DFT results

trigonal Mg3Cd3SeTe5 [P3m1, No. 156] by DFT (PBEsol) → E_f -0.63 eV atom⁻¹
RhSi [P21/c], -1.5% biaxial strain in the (100) plane, other dimensions held by r2SCAN meta-GGA (remark: doubtful) → mean density of states in a window of roughly ±0.2 eV centred on E_F 0.067 states/eV per atom
PNbO4 [Cmcm] by DFT (PBE) → E_f -2.15 eV atom⁻¹
orthorhombic HfNbTi2O8 [Cmm2, No. 35], +3% shear, axes [100] and [001] by DFT (PBEsol) → ⟨d_NN⟩ 1.975 angstrom, distance from hafnium to the closest atom in its first coordination shell 2.047 angstrom, longest Hf bond length in the first coordination shell 2.087 angstrom
trigonal Al3B5N8 [P3m1, No. 156], 2 GPa by DFT-LDA → mean density of states in a window of roughly ±0.4 eV centred on E_F 0.175 states/eV per atom
cubic FePd (iron palladium) [Pm-3m, No. 221] by AM05 (remark: not the ground state) → volume per atom 13.5 A^3/atom
tetragonal ordered Sr0.5Ca0.5SnO3 [I-42m, No. 121] by LAK → theoretical minimum direct band gap 3.225 eV
cubic Nd4FeGa12 [Im-3m, No. 229] by DFT (PBE) → E_f -0.53 eV atom⁻¹
tellurium-I by PBEsol+D3 → volume per atom 31.5 A^3/atom; vs measured: volume 33.94 Å³/atom (diffraction)
tetragonal ScCdInC2 [P-4m2, No. 115] by PET-OMAD-S (machine-learned potential) → lowest zone-centre optic mode frequency (negative when imaginary) -36.96 cm^-1
epsilon-Ag3Sn [Pmmn, No. 59], (001) biaxial strain, ε = -1.5% by DFT (PBE) → mean density of states in a window of roughly ±0.2 eV centred on E_F 0.298 states/eV per atom, mean in-plane stress (negative in compression) -0.903 GPa
trigonal S (sulphur) [P3121, No. 152] by PBE+D3(BJ) → lowest zone-centre optic mode frequency (negative when imaginary) 144.6 cm^-1
trigonal ordered ZnSe0.5Te0.5 [P3m1, No. 156] by DFT (PBE) → E_f -0.55 eV atom⁻¹
monoclinic FeNbSe4 [P2/m, No. 10], 3 GPa by rev-vdW-DF2 → cell parameter a 5.659 angstrom, b 3.403 angstrom, cell parameter along the c axis 5.931 angstrom, mass density 6.756 g cm⁻³, ⟨d_NN⟩ 2.445 angstrom
SrH4O3 [Pmc21], +1.6% biaxial strain in the (100) plane, other dimensions held by HSE06@PBE → theoretical minimum direct band gap 6.205 eV
Ga5As4Sb [Cm], +4.5% uniaxial strain along [010] by HSE06@PBE → theoretical minimum direct band gap 0.241 eV
KSrCO3F [P-6m2] by vdW-DF-cx (remark: doubtful) → hole eff. mass (directional harmonic avg.) 1.973 m_0
tetragonal CsPbBr2Cl [P4/mmm, No. 123], (110) biaxial strain, ε = +1% by DFT (PBE) → volume per atom 41.9 A^3/atom
trigonal Ta2NbMoP4 [P3m1, No. 156] by AM05 → theoretical band gap 0.00 eV
monoclinic PbCdSe2O6 [Pm, No. 6] by DFT (PBEsol) → CBM effective mass 1.13 m_0
ZnPdO2 [Pmna], +1% biaxial strain in the (010) plane by DFT (PBE) → volume per atom 12.6 A^3/atom
orthorhombic AuAg2Pd2 [Aea2, No. 41] by DFT (PBEsol) → mass density 11.84 g cm⁻³, ⟨d_NN⟩ 2.642 angstrom, cell parameter a 7.933 angstrom, b 4.674 angstrom, cell parameter along the c axis 9.464 angstrom, average Pd-site bond length (10 nearest neighbors) 2.748 angstrom
tetragonal ordered Ti0.25Zr0.75O2 [I4/mmm, No. 139], 4 GPa by HSE06 hybrid DFT → theoretical minimum direct band gap 3.370 eV
lonsdaleite (carbon) [P63/mmc, No. 194], 6 GPa by DFT-LDA → CBM effective mass 0.37 m_0; vs measured: C (diamond, Fd-3m) at ambient pressure: electron mass 0.386 m_e (single crystal, conductivity, time-resolved cyclotron resonance)
tetragonal HfNb2WN2 [P4mm, No. 99] by DFT (PBE) → mean density of states in a window of roughly ±0.2 eV centred on E_F 0.739 states/eV per atom
WReS4 [P-6m2], at 2 GPa by DFT-LDA → theoretical band gap 0.00 eV
orthorhombic InOF (indium oxide fluoride) [Fddd, No. 70] by HSE06@PBE → theoretical band gap 2.78 eV
trigonal In3Al3AsSb5 [P3m1, No. 156] by PET-MAD-S 1.6 (machine-learned potential) → bulk modulus B_0 49 GPa
InAlN2 [P3m1] by GW (G0W0 from PBE) → theoretical minimum direct band gap 1.454 eV; vs measured: Al0.5In0.5N (alloy, wurtzite, P63mc): optical gap 2.56 eV (film, sputtered on sapphire, degenerate n-type 10^20-10^21 cm-3, Burstein-Moss shifted)
Mn2NiCuSb2 [R3m], +1.6% uniaxial strain along [0001], other dimensions held by DFT (PBEsol) → ⟨d_NN⟩ 2.547 angstrom, distance from antimony to the closest atom in its first coordination shell 2.546 angstrom, longest Sb bond length in the first coordination shell 2.954 angstrom
tetragonal CrCo2 [I4/mmm, No. 139] by PET-OMat-S (machine-learned potential) → E_f 0.09 eV atom⁻¹
monoclinic ordered ThNBr0.5Cl0.5 [P21/m, No. 11], (001) biaxial strain, ε = +1.5% by r2SCAN meta-GGA → longest Br bond length in the first coordination shell 4.170 angstrom, ε_⊥ (normal to the (001) plane) -0.864 %